DFT results

| Compound | Space group | System | Functional | Remark | Result | experiment |
|---|---|---|---|---|---|---|
| CaZn2O3 | P3m1, #156 | at 12 gigapascals | LDA | doubtful | hole mass (harmonic mean over directions) 1.145 m_e | - |
| Zr4Ti4ZnAg3 | I4mm, #107 | - | HSE06 | - | calculated band gap 0.00 eV | - |
| Nb2Co3Cu | R-3m, #166 | - | HSE06 | - | bulk modulus 226 GPa | - |
| CrPd2O6 | C2/m, #12 | spin-restricted | LDA+U | - | calculated band gap 0.00 eV | - |
| CdSiP2 | I-42d | -2.4% uniaxial strain along [110] | PBEsol | - | hole mass (harmonic mean over directions) 0.277 m_e; energy relative to the unstrained cell 4.096 meV/atom; uniaxial stress, positive in tension -2.634 GPa | unstrained CdSiP2 (chalcopyrite, I-42d): hole mass 0.7 m_e |
| MoCoB2 | Pnma, #62 | - | r²SCAN | - | volume 9.1 Å³/atom | - |
| Na2Fe2OSe2 | I4/mmm, #139 | 90° magnetic spiral | LDA | - | largest spin moment on one atom 2.248 μB | Na2Fe2OSe2 (I4/mmm): ordered moment 3 μB (powder, for Fe, 57Fe Mössbauer hyperfine field extrapolated to 0 K) |
| TaCr2Ga | P4/mmm, #123 | - | r²SCAN | - | density of states within about 0.2 eV of the Fermi level 0.571 states/eV per atom; mean Fermi velocity 3.404 10⁵ m/s; spin polarisation near the Fermi level -55.28 %; largest spin moment on one atom 2.294 μB | - |
| In3Ga3PSb5 | Pmm2, #25 | -2.4% equibiaxial strain in (001) | N12-SX | - | calculated band gap 0.00 eV | - |
| carbon disulfide (CS2) | P42/mnm, #136 | at 3 gigapascals | PET-MAD-S 1.6+D3(BJ) (machine-learned potential) | - | lowest optical phonon at the zone centre (negative if imaginary) 101.6 cm⁻¹ | - |
| CaMgMnGa2 | P4/mmm | - | PBEsol+SOC | - | net magnetic moment 0.12 μB/atom | - |
| rhombohedral potassium niobate | - | -4.5% equibiaxial strain in (11-20) | SCAN+rVV10 | - | energy relative to the unstrained cell 54.51 meV/atom; mean in-plane stress, positive in tension -16.84 GPa | - |
| TiNb15 | Pm-3m | +2.4% biaxial strain in the (110) plane | r²SCAN+D3(BJ)-ATM | - | volume 17.9 Å³/atom | - |
| Sr2FeAsO6 | I4/m, #87 | (001)-layered antiferromagnetic order | HSE06 | - | largest spin moment on one atom 4.167 μB; median energy of the optical transitions 9.609 eV | - |
| Ba2OTe | P4/nmm, #129 | - | r²SCAN | - | mean electron effective mass 0.39 m_e | - |
| Sr2NiO4 | I4/mmm, #139 | spin-polarized, FM | LDA | doubtful: it includes the strain energy of another functional's geometry | formation energy -2.45 eV/atom | - |
| 1T-SiTe2 | P-3m1 | - | BEEF-vdW | - | density of states within about 0.2 eV of the Fermi level 0.486 states/eV per atom; mean Fermi velocity 5.030 10⁵ m/s | - |
| CrPd3 | I4/mmm, #139 | -2.4% equibiaxial strain in (001) | rMS-RPBEl | - | density of states within about 0.2 eV of the Fermi level 1.141 states/eV per atom; spin polarisation near the Fermi level 58.04 %; largest spin moment on one atom 3.261 μB | - |
| ordered Hg0.6Zn0.4S | R3m, #160 | - | HSE06 | - | formation energy -0.48 eV/atom | - |
| tetragonal triuranium silicide | - | - | PBEsol | - | density 16.77 g/cm³; mean distance to the nearest neighbour 2.830 Å; lattice constant a 5.911 Å; lattice constant c 8.416 Å; shortest distance from U to another atom 2.788 Å | density 15.57 g/cm³ (ε, tetragonal, 298 K), a = 6.029, c = 8.696 Å (tI16) |
| CdCoF5 | Immm, #71 | under +1.2% shear between [010] and [001] | HSE06 | - | calculated band gap 3.46 eV | - |
| Ru2Si | P63/mmc, #194 | - | optB86b-vdW | - | density of states within about 0.2 eV of the Fermi level 1.345 states/eV per atom | - |
| tantalum diselenide (TaSe2) | R-3m, #166 | - | r²SCAN+D3(BJ) | - | density of states within about 0.2 eV of the Fermi level 0.533 states/eV per atom; mean Fermi velocity 5.038 10⁵ m/s | - |
| IrGe | Pnma, #62 | - | r²SCAN | - | lattice constant a 5.565 Å; lattice constant b 3.581 Å; lattice constant c 6.280 Å; density 14.06 g/cm³; mean distance to the nearest neighbour 2.478 Å | a = 5.6, b = 3.494, c = 6.287 Å (295 K, powder X-ray diffraction, on the paper's own axes) |